Computed values

Mg2O8Ti3 (space group No. 12) was studied in r2SCANh, where its ε_∞ equals 4.30, its min ω_opt(Γ) equals 95 cm⁻¹ and its highest Γ-point phonon frequency including LO–TO splitting equals 794 cm⁻¹.
When LaSn3 (Pm-3m) is measured, the Young's modulus is 64 GPa (nanoindentation). Within DFT-r2SCAN, lanthanum tristannide (LaSn3) (space group No. 63) is found to have a shear modulus G of 35 GPa and an E of 87 GPa.
As measured, PdY (phase not stated) has a formation enthalpy of -0.984 eV/atom (298 K, high temperature calorimetry). Within DFT-r2SCAN, PdY (space group No. 63) is found to have a formation energy of -0.92 eV atom⁻¹.
AlS4Zr2 (space group No. 227) was studied in DFT-r2SCAN, where its K_0 equals 106 GPa.